Crystal & Symmetry & Case & Theory & Remark & Result & observed \\
\hline
ZrSeS & P$\bar{4}$m2 & +1% uniaxial strain along [100] & SCAN0 & - & theoretical E$_{g}$^dir 1.566 eV & - \\
Ti$_{3}$S$_{5}$Se & R3 & - & r²SCAN+rVV10 & doubtful: the gap is so narrow that the bands may be crossed or inverted & theoretical E$_{g}$^dir 0.538 eV & - \\
MgCdCl2 & P63/mmc & - & HISS & doubtful: the gap is so narrow that the bands may be crossed or inverted & theoretical E$_{g}$^dir 0.952 eV & - \\
AgNbS3 & P21/m & - & r²SCAN+D3(BJ) & doubtful: the gap is so narrow that the bands may be crossed or inverted & theoretical E$_{g}$^dir 0.233 eV & - \\
C5H4Br2OS2 & C2/c & at 4 GPa & evGW0@r²SCAN & - & theoretical E$_{g}$^dir 3.955 eV & - \\
C10H8Cl2F2N2Pt & P-1 & at 1 GPa & HSE06+D3(BJ) & - & theoretical E$_{g}$^dir 3.720 eV & - \\
C4H12Br6O4Ta2 & P-1 & at 1 GPa & HSE06+D3(BJ) & - & theoretical E$_{g}$^dir 3.660 eV & - \\
AgCdAlTe$_{3}$ & Cm & -0.8% biaxial strain in the (001) plane & GW (G0W0 from HSE06) & - & theoretical E$_{g}$^dir 1.642 eV & - \\
MgHgCdS3 & P3m1 & - & LDA & - & theoretical E$_{g}$^dir 0.612 eV & - \\
rock salt YN & - & +2% uniaxial strain along [001], other dimensions held & PBEsol & doubtful: the gap is so narrow that the bands may be crossed or inverted & theoretical E$_{g}$^dir 0.463 eV & unstrained YN (Fm-3m): smallest direct gap = 1.45 eV (powder, optical absorption edge) \\
C$_{4}$HN$_{5}$ & P2$_{1}$/c & +1.6% biaxial strain in the (010) plane & rVV10 & - & theoretical E$_{g}$^dir 3.851 eV & - \\
Pb$_{3}$Hg$_{2}$S$_{4}$Te & Imm2 & - & r2SCAN & - & theoretical E$_{g}$^dir 1.089 eV & - \\
B5AlN4P2 & R3 & -1% biaxial strain in the (0001) plane & HSE06 & - & theoretical E$_{g}$^dir 3.590 eV; hole effective mass m$_{h}$* harmonically averaged over directions 0.727 m0; E$_{strained}$ − E$_{unstrained}$ 4.025 meV per atom; ⟨σ$_{∥}$⟩ (tension positive) -7.208 GPa & - \\
Ba2LaTaO6 & R-3 & - & HSE06 & - & theoretical E$_{g}$^dir 5.271 eV; hole effective mass m$_{h}$* harmonically averaged over directions 1.855 m0 & - \\
NaHgF$_{3}$ & R3c & - & HSE06 & - & theoretical E$_{g}$^dir 3.310 eV & - \\
In5PAs4 & Imm2 & +2.25% biaxial strain in the (100) plane & PBEsol0 & doubtful: the k-mesh, or the interpolation on it, may be too coarse & theoretical E$_{g}$^dir 0.710 eV & - \\
KRb2Ag3O6 & C2/m & - & DSH & - & theoretical E$_{g}$^dir 3.687 eV & - \\
SrGe$_{2}$Se$_{3}$ & Immm & on the lattice of SrSn2Se3 & OFR2 & - & theoretical E$_{g}$^dir 1.255 eV & - \\
thortveitite-type Sc$_{2}$Ge$_{2}$O$_{7}$ & - & - & HSE06 & - & theoretical E$_{g}$^dir 6.412 eV; optical transition energy (median) 11.17 eV & - \\
YZrNO$_{2}$ & I2$_{1}$2$_{1}$2$_{1}$ & at 8 GPa & SCAN+rVV10 & - & theoretical E$_{g}$^dir 3.200 eV & - \\
Na$_{4}$CdAs$_{2}$ & R$\bar{3}$m & +1.2% biaxial strain in the (0001) plane & GW (G0W0 from r²SCAN) & - & theoretical E$_{g}$^dir 1.589 eV & - \\
LaAlSiO & P6$_{3}$mc & at 7.5 GPa & HSE06 & - & theoretical E$_{g}$^dir 1.604 eV; hole effective mass m$_{h}$* harmonically averaged over directions 0.716 m0 & - \\
B1 ScN & - & - & HSE06 & - & theoretical E$_{g}$^dir 1.995 eV & smallest direct gap = 2.1 eV (rock-salt) \\
SrPdP$_{2}$O$_{6}$ & R3 & - & r2SCAN & - & theoretical E$_{g}$^dir 1.292 eV & - \\
Al8P3Sb5 & P3m1 & - & PBEsol & doubtful: the gap is so narrow that the bands may be crossed or inverted & theoretical E$_{g}$^dir 0.020 eV & - \\
C10H6Se2 & P-1 & - & DD-r²SCANH & - & theoretical E$_{g}$^dir 4.070 eV & - \\
NaInO$_{2}$ & R$\bar{3}$m & -0.8% uniaxial strain along [1-100] & PBEsol+D3 & - & theoretical E$_{g}$^dir 2.108 eV & unstrained NaInO2 (rhombohedral delafossite, R-3m): band gap = 3.9 eV (powder, diffuse reflectance spectroscopy) \\
SrPbSn$_{2}$O$_{6}$ & I$\bar{4}$2m & +3% biaxial strain in the (100) plane & HSE06 & - & theoretical E$_{g}$^dir 3.224 eV; optical transition energy (median) 8.663 eV; ⟨σ$_{∥}$⟩ (tension positive) 8.102 GPa & - \\
Be$_{2}$Sn$_{2}$P$_{3}$As & C2 & - & PBEsol & - & theoretical E$_{g}$^dir 0.847 eV & - \\
wurtzite-stannite Cu$_{2}$ZnSiSe$_{4}$ & - & at 0.5 GPa & HSE12 & - & theoretical E$_{g}$^dir 2.105 eV; optical transition energy (median) 6.541 eV & Cu2ZnSiSe4 (wurtz-stannite, Pmn21) at ambient pressure: smallest direct gap = 2.35 eV (300 K) \\
LuAgSe$_{2}$ & P$\bar{4}$2$_{1}$m & - & HSE06 & - & theoretical E$_{g}$^dir 1.952 eV & - \\
Pb3SrTa2O9 & P-3m1 & - & M06-2X & - & theoretical E$_{g}$^dir 6.930 eV & - \\